{"formula": "FeBaF4", "sg": "Cmc21", "case": "no spin", "xc": "PBE", "total energy with respect to the ferromagnetically initialised solution [meV per Fe atom]": 1464}
{"formula": "CdPSe3", "sg": "R-3", "case": "+2% biaxial strain in the (0001) plane, other dimensions held", "xc": "r2SCAN+D4", "calculated band gap [eV]": 1.4, "experimental value": "unstrained CdPSe3 (rhombohedral, R-3): band gap 2.28 eV"}
{"formula": "AgW6", "sg": "Fmmm", "case": "+1.6% biaxial strain in the (100) plane", "xc": "PBEsol", "mean density of states in a window of roughly ±0.2 eV centred on EF [states/eV per atom]": 0.538, "half-trace of the in-plane stress tensor (compression negative) [GPa]": 6.568}
{"formula": "ordered SrHf0.5Ti0.5O3", "sg": "Amm2", "xc": "MACE-MPA-0 (machine-learned potential)", "lowest ω_opt(Γ) (< 0 if imaginary) [cm-1]": 69.44}
{"formula": "ZnPbO2", "sg": "R-3m", "xc": "rev-vdW-DF2", "a-axis lattice constant [angstrom]": 3.579, "cell length c [angstrom]": 34.86, "ρ [g/cm³]": 7.848, "average distance from each atom to its closest neighbor [angstrom]": 2.160}
{"formula": "ferroelectric sodium nitrite", "xc": "BLYP+D3(BJ)", "V/N [Å³/atom]": 13, "experimental value": "volume 13.83 Å³/atom (diffraction)"}
{"formula": "double perovskite Ba2ScNbO6", "sg": "Fm-3m", "xc": "SevenNet-0+D3(BJ) (machine-learned potential)", "remark": "without LO-TO splitting", "highest-frequency Γ mode without LO–TO splitting [cm-1]": 772}
{"formula": "Sn2CGe", "sg": "P3m1", "case": "-1% uniaxial strain along [0001]", "xc": "PET-OMat-S (machine-learned potential)", "V/N [Å³/atom]": 23}
{"formula": "Ga2RhRu", "sg": "Fm-3m", "case": "on the lattice of RuCoGa2", "xc": "PET-OMAD-S (machine-learned potential)", "K0 [GPa]": 285}
{"formula": "NbTi3Si2Ge2", "sg": "Pm", "case": "-1.5% biaxial strain in the (001) plane", "xc": "PBE", "calculated band gap [eV]": 0.0}
{"formula": "pyrochlore bismuth ruthenium oxide", "xc": "LDA", "V/N [Å³/atom]": 12}
{"formula": "titanium orthosilicate (TiSiO4)", "sg": "P-6m2", "xc": "LDA", "V/N [Å³/atom]": 20}
{"formula": "BiNbLi2O6", "sg": "R3", "xc": "LAK", "directional harmonic mean hole mass ⟨1/mh*⟩⁻¹ [m0]": 2.013}
{"formula": "Sn2ZrCa3O9", "sg": "Cmmm", "xc": "PBEsol", "V/N [Å³/atom]": 13}
{"formula": "ZrSnSSe3", "case": "sheet", "xc": "HSE06", "remark": "doubtful: the step to a band edge, which was taken from another method's bands, may not hold here", "calculated band gap [eV]": 0.2}
{"formula": "Nb2Pd3Se8", "sg": "Pbam", "case": "at 3 GPa", "xc": "PBEsol", "maximum first-shell bond length around palladium [angstrom]": 2.496, "volume change [%]": -7.934}